First-principles data

AgTiB (R-3m, #166) by DFT-r2SCAN → Ti 3d PDOS per atom integrated over occupied states 2.9, centre of gravity of the occupied Ti 3d states with respect to the Fermi energy -2.08 eV, Ag 4d PDOS per atom integrated over occupied states 9.8, centre of gravity of the occupied Ag 4d states with respect to the Fermi energy -4.82 eV, B 2p PDOS per atom integrated over occupied states 2.6, centre of gravity of the occupied B 2p states with respect to the Fermi energy -5.04 eV
VBr3 (P-1, #2) by r2SCAN+U+rVV10 → rigidity modulus 11.6 GPa, Young modulus 28.8 GPa, Poisson's ratio ν 0.24, crystal density 4.39 g/cm3, bulk modulus under hydrostatic loading 17.1 GPa, universal anisotropic index 2.1 [measured: VBr3 (R-3): density = 4.2 g/cm³ (293 K, pyknometry)]
IrCd2K2O6 (C2/m, #12) by DFT-r2SCAN → paramagnetic Curie temperature θp -415 K
Pd2CuK3F9 (C2/m, #12) by r2SCAN+U → magnetic moment 0.0 μ_B/atom
Lu4O4Se3 (Amm2, #38) by DFT-HSE06 → calculated direct band gap 1.80 eV, calculated E_gap with SO coupling 1.78 eV
K2ScCrS4 (P2/m) by DFT-r2SCAN → distance to the convex hull 26 meV atom⁻¹, cohesive energy (E_coh) 4.25 eV atom⁻¹, crystal density 2.90 g/cm3
NbTl3F8 (P63mc, #186) by DFT-r2SCAN → distance to the convex hull 0.0 meV atom⁻¹, cohesive energy (E_coh) 4.37 eV atom⁻¹, crystal density 6.88 g/cm3, E_form (SOC) -2.675 eV atom⁻¹
K2OHCl (P21/m, #11) by DFT-r2SCAN → avg. Bader charge (K) 0.85 e, avg. Bader charge (O) -1.34 e, avg. Bader charge (H) 0.50 e, avg. Bader charge (Cl) -0.85 e
Ga3IrY3Ge2 (P-62m, #189) by DFT-r2SCAN → formation energy per atom -0.9 eV atom⁻¹
ErTb3Tl4S8 (R-3m, #166) by r2SCAN+rVV10 → electron effective mass in the ab plane 1.3 m_0, electron effective mass along the c axis 0.74 m_0
C17H11N5O2 (P-1, #2) by DFT-HSE06 → calculated direct band gap 2.28 eV, calculated E_gap with SO coupling 2.24 eV
ScCuPbSe3 (Cmcm, #63) by DFT-HSE06 → calculated direct band gap 1.86 eV, calculated E_gap with SO coupling 1.22 eV, calculated direct band gap with SOC 1.68 eV
Ca2ZrPt4Ga3 (P-4m2) by DFT-r2SCAN → plasma energy ħω_p 2.80 eV, root-mean-square Fermi velocity 3.43 ×10⁵ m/s, bulk resistivity × electron mean free path 22.9 ×10⁻¹⁶ Ω m², minimum unscreened plasma frequency 1.82 eV, largest intraband plasma frequency 3.18 eV, ρ0λ along the best axis 17.5 ×10⁻¹⁶ Ω m²
Zr (R-3m, #166) by DFT-r2SCAN (remark: metallic, and in good metals electrons carry most of the heat) → K/G 2.63, longitudinal sound velocity 4.66 km s⁻¹, S-wave velocity VS 2.34 km s⁻¹, average sound velocity 2.62 km s⁻¹, characteristic Debye temperature Θ 272 K, minimum lattice contribution to the thermal conductivity 0.63 W m-1 K-1 [measured: Zr (P63/mmc): transverse speed of sound = 2.3 km/s, mean speed of sound = 2.692 km/s (polycrystal, 298 K, Debye average of ultrasonic velocities), Debye temperature = 275.9 K (polycrystal, from elastic constants, from ultrasonic speeds of sound); Zr (hexagonal, P63/mmc): longitudinal speed of sound = 4650 m/s (298 K)]
Ti4GaSe8 (F-43m, #216) by DFT-r2SCAN → average QTAIM atomic volume of Ga 15.1 Å³, average QTAIM atomic volume of Ti 10.2 Å³, average QTAIM atomic volume of Se 29.1 Å³
Ba7Sn3O2 (Cmmm) by DFT-r2SCAN → N(EF) including spin-orbit coupling 0.22 per eV per atom